Calculated properties

Formula  Space group  System  Theory  Remark  Result  experiment
MnFePt  Fmm2  -  DFT (PBE)  -  density 12.98 g/cm³; mean distance to the nearest neighbour 2.559 Å; lattice constant a 3.791 Å; lattice constant b 3.830 Å; lattice constant c 10.78 Å; mean distance from the Pt site to its 12 nearest neighbours 2.680 Å  -
ordered PbS₀.₅Se₀.₅  P4/nmm  started as Pmn21  rev-vdW-DF2  -  density 7.804 g/cm³; mean distance to the nearest neighbour 2.989 Å; lattice constant a 4.288 Å; lattice constant c 12.16 Å; shortest distance from Pb to another atom 2.962 Å  -
BaSrHf₂O₆  P4/mmm  -  DFT-LDA  -  density 8.307 g/cm³; mean distance to the nearest neighbour 2.198 Å; lattice constant a 4.077 Å; lattice constant c 8.153 Å; mean distance from the Hf site to its 6 nearest neighbours 2.038 Å  -
In₄P₂NSb  R3m  -  r2SCAN meta-GGA  -  density 5.431 g/cm³; mean distance to the nearest neighbour 2.443 Å; lattice constant a 4.111 Å; lattice constant c 41.18 Å; mean distance from the N site to its 4 nearest neighbours 2.360 Å  -
cubic BaZrO3  Pm-3m  +2.4% biaxial strain in the (110) plane  DFT (PBE)  -  density 5.873 g/cm³; mean distance to the nearest neighbour 2.297 Å; shortest distance from Ba to its first shell of neighbours 2.945 Å; longest distance from Ba to its first shell of neighbours 3.064 Å; strain normal to the (110) plane -1.563 %  unstrained BaZrO3 (perovskite type, Pm-3m): density = 6.232 g/cm³ (X-ray cell volume)
NbTi3Ge4Si4  C2  -  r2SCAN meta-GGA  -  density 5.894 g/cm³; mean distance to the nearest neighbour 2.550 Å; lattice constant a 8.454 Å; lattice constant b 4.915 Å; lattice constant c 8.671 Å; β of the conventional cell 90.10 °  -
BaCaSn₂O₆  P4/mmm  -  DFT (PBE)  -  density 6.074 g/cm³; mean distance to the nearest neighbour 2.225 Å; lattice constant a 5.829 Å; lattice constant c 4.110 Å; mean distance from the Sn site to its 6 nearest neighbours 2.059 Å  -
ordered Ga₀.₅Al₀.₅P  P4̄m2  -  DFT (PBE)  -  density 3.156 g/cm³; mean distance to the nearest neighbour 2.382 Å; lattice constant a 3.896 Å; lattice constant c 5.499 Å; mean distance from the P site to its 4 nearest neighbours 2.384 Å  -
MgZn₂Sn₃O₆  P4mm  -  rev-vdW-DF2  -  density 4.841 g/cm³; mean distance to the nearest neighbour 2.111 Å; lattice constant a 3.925 Å; lattice constant c 13.52 Å; mean distance from the Zn site to its 4 nearest neighbours 2.010 Å  -
Ge3SiO8  R-3  -  DFT (PBEsol)  -  density 6.211 g/cm³; mean distance to the nearest neighbour 1.845 Å; lattice constant a 6.515 Å; lattice constant c 8.159 Å; mean distance from the Ge site to its 6 nearest neighbours 1.925 Å  -
TlCaCl3  Pm-3m  -  DFT-LDA  -  density 4.194 g/cm³; mean distance to the nearest neighbour 2.804 Å; lattice constant a 5.179 Å; mean distance from the Tl site to its 12 nearest neighbours 3.662 Å  TlCaCl3 (phase not stated): density = 3.77 g/cm³
cubic perovskite SrFeO₃  Pm3̄m  -  DFT (PBEsol)  -  density 5.816 g/cm³; mean distance to the nearest neighbour 2.055 Å; lattice constant a 3.795 Å; mean distance from the Sr site to its 12 nearest neighbours 2.684 Å  density = 5.488 g/cm³ (perovskite, from unit-cell volume), a = 3.869 Å (perovskite, cubic or pseudocubic perovskite cell)
Na₃OCl  Pm3̄m  -2% biaxial strain in the (001) plane  DFT-LDA  -  density 2.448 g/cm³; mean distance to the nearest neighbour 2.340 Å; shortest distance from Cl to its first shell of neighbours 3.040 Å; longest distance from Cl to its first shell of neighbours 3.083 Å; strain normal to the (001) plane 0.779 %  -
hcp Au  -  -  DFT (PBEsol)  -  density 18.89 g/cm³; lattice constant a 2.877 Å; lattice constant c 4.829 Å  a = 2.9, c = 4.88 Å (diffraction); Au (native gold, Fm-3m): density = 19.3 g/cm³
AuSn₂  Fm3̄m  -  DFT-LDA  doubtful  density 9.914 g/cm³  AuSn2 (ε, orthorhombic, Pbca): density = 10.07 g/cm³
KF  Fm3̄m  -  r2SCAN meta-GGA  -  density 2.568 g/cm³; mean distance to the nearest neighbour 2.658 Å; lattice constant a 5.316 Å; mean distance from the F site to its 6 nearest neighbours 2.658 Å  density = 2.481 g/cm³ (cubic), a = 5.33 Å
PtAg2Au3  P4mm  -  DFT-LDA  -  density 17.23 g/cm³; mean distance to the nearest neighbour 2.811 Å; lattice constant a 2.826 Å; lattice constant c 12.09 Å; mean distance from the Au site to its first shell of neighbours 2.911 Å  -
Ta₃CN₂  P6̄m2  -  DFT (PBEsol)  -  density 14.78 g/cm³; mean distance to the nearest neighbour 2.226 Å; lattice constant a 2.952 Å; lattice constant c 17.36 Å  -
cubic In₂Ge₂O₇  -  -1% biaxial strain in the (110) plane  r2SCAN meta-GGA  -  density 7.077 g/cm³; mean distance to the nearest neighbour 1.934 Å; shortest distance from In to its first shell of neighbours 2.096 Å; longest distance from In to its first shell of neighbours 2.107 Å; strain normal to the (110) plane 0.983 %  -
Li₂Ga₂SiGe₃O₁₂  P1  -  DFT (PBE)  -  density 4.341 g/cm³; mean distance to the nearest neighbour 1.774 Å; lattice constant a 5.514 Å; lattice constant b 6.655 Å; lattice constant c 6.667 Å; mean distance from the Ga site to its 6 nearest neighbours 2.025 Å  -
Pt₂NiZn  C2/m  -  DFT-LDA  -  density 16.09 g/cm³; mean distance to the nearest neighbour 2.606 Å; lattice constant a 8.527 Å; lattice constant b 2.721 Å; lattice constant c 4.661 Å; β of the conventional cell 100.9 °  -
CdZn₂Te₃  Cm  Cm order with 39% unlike pairs  DFT (PBE)  -  density 5.466 g/cm³; mean distance to the nearest neighbour 2.707 Å; lattice constant a 16.54 Å; lattice constant b 4.462 Å; lattice constant c 10.71 Å; β of the conventional cell 105.7 °  -
BaSrZrTiO₆  P4/nmm  -  r2SCAN meta-GGA  -  density 5.708 g/cm³; mean distance to the nearest neighbour 2.151 Å; lattice constant a 5.742 Å; lattice constant c 8.119 Å  -
HfPtSi  Pnma  -  DFT (PBEsol)  -  density 14.12 g/cm³; mean distance to the nearest neighbour 2.546 Å; lattice constant a 6.520 Å; lattice constant b 3.867 Å; lattice constant c 7.496 Å; mean distance from the Pt site to its 6 nearest neighbours 2.615 Å  a = 6.549, b = 3.883, c = 7.506 Å (diffraction, on the paper's own axes)
NbWSe₂Te₂  P6̄m2  -  rev-vdW-DF2  -  density 8.135 g/cm³; mean distance to the nearest neighbour 2.674 Å; lattice constant a 3.494 Å; lattice constant c 13.32 Å; mean distance from the Nb site to its 6 nearest neighbours 2.616 Å  -
ScNi₃  Pm3̄m  -  DFT (PBEsol)  -  density 7.526 g/cm³; mean distance to the nearest neighbour 2.583 Å; lattice constant a 3.654 Å; mean distance from the Ni site to its 12 nearest neighbours 2.583 Å  -
FeNiSbCl  P3m1  -  DFT (PBEsol)  -  density 6.769 g/cm³; mean distance to the nearest neighbour 2.442 Å; lattice constant a 3.346 Å; lattice constant c 6.878 Å; mean distance from the Cl site to its 6 nearest neighbours 2.614 Å  -
antiperovskite Cr₃GaN  -  -1% biaxial strain in the (001) plane  DFT (PBEsol)  -  density 7.495 g/cm³; mean distance to the nearest neighbour 2.031 Å; shortest distance from N to its first shell of neighbours 1.870 Å; longest distance from N to its first shell of neighbours 1.899 Å; strain normal to the (001) plane 0.532 %  -
ZnSnO₂  P4mm  -  rev-vdW-DF2  -  density 5.546 g/cm³; mean distance to the nearest neighbour 2.076 Å; lattice constant a 3.888 Å; lattice constant c 17.12 Å; mean distance from the Zn site to its 4 nearest neighbours 2.018 Å  -
C₃Si₅  P3m1  -  DFT (PBEsol)  -  density 2.965 g/cm³; mean distance to the nearest neighbour 1.887 Å; lattice constant a 3.151 Å; lattice constant c 11.49 Å; mean distance from the C site to its 4 nearest neighbours 1.878 Å  -
ordered Hf₀.₂₅Zr₀.₇₅Se₂  Pmm2  -  DFT (PBE)  -  density 6.203 g/cm³; mean distance to the nearest neighbour 2.689 Å; lattice constant a 4.640 Å; lattice constant b 9.284 Å; lattice constant c 6.736 Å; mean distance from the Se site to its 2 nearest neighbours 2.692 Å  -
In₆NP₂As₃  P3m1  -  r2SCAN meta-GGA  -  density 5.416 g/cm³; mean distance to the nearest neighbour 2.491 Å; lattice constant a 4.145 Å; lattice constant c 20.39 Å; mean distance from the In site to its first shell of neighbours 2.539 Å  -